{"formula": "Hg2SeTe", "sg": "R3m", "xc": "MACE-MPA-0 (machine-learned potential)", "isotropic shear modulus μ (Hill approximation) [GPa]": 13.94, "VRH-averaged elastic modulus E [GPa]": 37.26, "elastic constant C11 [GPa]": 62.31, "elastic constant C12 [GPa]": 28.84, "elastic constant C13 [GPa]": 23.84, "elastic constant C33 [GPa]": 64.72}
{"formula": "hexagonal germanium telluride", "sg": "P6_3/mmc", "xc": "rev-vdW-DF2", "average volume per atom [Å3/atom]": 27, "observed": "GeTe (Fm-3m): volume = 26.81 Å³/atom (diffraction)"}
{"formula": "Pb2Bi", "sg": "P6/mmm", "xc": "r2SCAN meta-GGA", "average volume per atom [Å3/atom]": 31}
{"formula": "orthorhombic FeCo", "sg": "Cmmm", "case": "uniaxial [001] strain of +0.75%", "xc": "SevenNet-l3i5 (machine-learned potential)", "average volume per atom [Å3/atom]": 11, "observed": "unstrained FeCo (Pm-3m): volume = 11.66 Å³/atom (diffraction)"}
{"formula": "VFeCoGe", "sg": "F-43m", "xc": "SCAN", "electronic density of states near the Fermi level (within about 0.2 eV) [states/eV per atom]": 0.269, "average electron speed at the Fermi level [10⁵ m/s]": 2.592, "spin polarisation near the Fermi level [%]": 90.15, "largest atomic spin magnetic moment [Bohr magnetons]": 1.252}
{"formula": "monoclinic GeSiN2O", "sg": "Cm", "case": "biaxially strained by -1.5% in the (001) plane", "xc": "PET-OMat-S (machine-learned potential)", "energy difference ΔE with respect to the unstrained lattice [meV/atom]": 5.100, "direction-averaged in-plane stress σ_ip (positive for tension) [GPa]": -4.176}
{"formula": "GeSe", "sg": "P63/mmc", "xc": "rVV10", "bulk modulus [GPa]": 54, "observed": "GeSe (Pnma): bulk modulus = 37.9 GPa"}
{"formula": "B1 rubidium fluoride", "xc": "PW91", "calculated bandgap [eV]": 5.6, "observed": "band gap = 10.4 eV"}
{"formula": "orthorhombic In3P2As", "sg": "C222", "case": "uniaxial [010] strain of +0.5%", "xc": "DFT (PBE)", "average volume per atom [Å3/atom]": 27}
{"formula": "Y2Sb4Te9", "case": "sheet", "xc": "HSEsol", "calculated lowest direct bandgap [eV]": 1.446}
{"formula": "tetragonal Hf3PbCa2O9", "sg": "P4/mmm", "xc": "DFT (PBE)", "electron effective mass [m_e]": 0.76}
{"formula": "SnSiO4", "sg": "I41md", "case": "+0.5% uniaxial strain along [001]", "xc": "DFT (PBE)", "hole effective mass m_h* harmonically averaged over directions [m_e]": 1.452, "energy difference ΔE with respect to the unstrained lattice [meV/atom]": 0.332, "uniaxial normal stress (compression negative) [GPa]": 2.135}
{"formula": "orthorhombic nickel monoboride", "sg": "Pnma", "xc": "r2SCAN meta-GGA", "average volume per atom [Å3/atom]": 8, "observed": "NiB (Cmcm): volume = 8.02 Å³/atom (diffraction)"}
{"formula": "trigonal ordered Ge0.75Sn0.25C", "sg": "P3m1", "xc": "rev-vdW-DF2", "average volume per atom [Å3/atom]": 17}
{"formula": "monoclinic ordered Pd2Ge0.5Si0.5", "sg": "C2/m", "xc": "DFT (PBEsol)", "D_calc [g/cm^3]": 9.337, "average nearest-neighbour interatomic distance [Å]": 2.446, "unit-cell edge length a [Å]": 6.922, "b [Å]": 4.088, "c [Å]": 6.949, "angle β between the conventional lattice vectors a and c [degrees]": 107.8}
{"formula": "anatase-type zirconia", "case": "uniaxial ε_[001] = +1%, ε_⊥ = 0", "xc": "DFT (PBEsol)", "energy difference ΔE with respect to the unstrained lattice [meV/atom]": 0.773, "uniaxial normal stress (compression negative) [GPa]": 2.164}